{"formula": "Co2NCl", "sg": "P3m1", "xc": "DFT (PBEsol)", "net magnetic moment μ [μB/atom]": 0.3}
{"formula": "Li8VO6", "sg": "R-3, no. 148", "xc": "PBE+U", "net magnetic moment μ [μB/atom]": 0.1}
{"formula": "TaCrN2", "sg": "Imm2", "case": "on the lattice of TaWN2", "xc": "WC", "net magnetic moment μ [μB/atom]": 0.2}
{"formula": "Co2Ge", "sg": "Pnma, no. 62", "xc": "SCAN", "net magnetic moment μ [μB/atom]": 0.5}
{"formula": "inverse Heusler Mn2CoGe", "sg": "F-43m, no. 216", "case": "uniaxial [001] strain of -0.5%", "xc": "DFT-LDA", "net magnetic moment μ [μB/atom]": 0.7, "experimental value": "unstrained Mn2CoGe (F-43m): saturation moment per atom 0.7475 μB (polycrystal, 5 K, SQUID)"}
{"formula": "Sr2FeB6O12", "sg": "P-1, no. 2", "xc": "r2SCAN meta-GGA", "net magnetic moment μ [μB/atom]": 0.2}
{"formula": "IrCo2Ga3", "sg": "P4/mmm", "case": "at 3 GPa", "xc": "DFT (PBE)", "net magnetic moment μ [μB/atom]": 0.1}
{"formula": "Pd2MnNiO4", "sg": "C2/m, no. 12", "xc": "DFT (PBE)", "net magnetic moment μ [μB/atom]": 0.6}
{"formula": "WMn2Al", "sg": "Fm-3m", "xc": "r2SCAN meta-GGA", "net magnetic moment μ [μB/atom]": 1.3}
{"formula": "FeB2N3", "sg": "R32, no. 155", "case": "ε_biax = -2.4% in the (0001) plane", "xc": "r2SCAN meta-GGA", "net magnetic moment μ [μB/atom]": 0.2}
{"formula": "wüstite (FeO)", "xc": "DFT (PBEsol)", "net magnetic moment μ [μB/atom]": 2.0}
{"formula": "RbMnPtF5", "sg": "Imma", "xc": "r2SCAN meta-GGA", "net magnetic moment μ [μB/atom]": 0.0}
{"formula": "KCuNiF5", "sg": "Imma, no. 74", "xc": "PBE+U", "net magnetic moment μ [μB/atom]": 0.1}
{"formula": "MnSe", "sg": "I-4m2", "case": "+1% biaxial strain in the (110) plane", "xc": "DFT (PBE)", "net magnetic moment μ [μB/atom]": 0.0}
{"formula": "Y3Mn6Al2", "sg": "I-42m, no. 121", "xc": "DFT (PBE)", "net magnetic moment μ [μB/atom]": 0.0}
{"formula": "CsCl-type BeCo", "xc": "r2SCAN meta-GGA", "net magnetic moment μ [μB/atom]": 0.3}